GGA-PBEsol gives the H_i^0 defect in Hf6C5 (C2/m, monoclinic) (33-atom cell, C-rich) an E_form of -0.88 eV. GLLB-SC predicts that the (010) face of Al3GaN4 (Cm, monoclinic) (7.8 Å film) has a calculated Eg of 4.87 eV. In the lab, Al0.75Ga0.25N (alloy, wurtzite, P63mc) shows a band gap of 5.25 eV (film, 300 K, deep-UV photoluminescence).